Computed values

MACE-MPA-0 (machine-learned potential) run on monoclinic CsH2AsO4 in P21/m, no. 11 finished: volume = 17 Å³ per atom [observed: CsH2AsO4 (Fdd2): volume 15.72 Å³/atom (diffraction)]
SevenNet-0 (machine-learned potential) run on orthorhombic SiSn in Imm2, no. 44 finished: volume = 27 Å³ per atom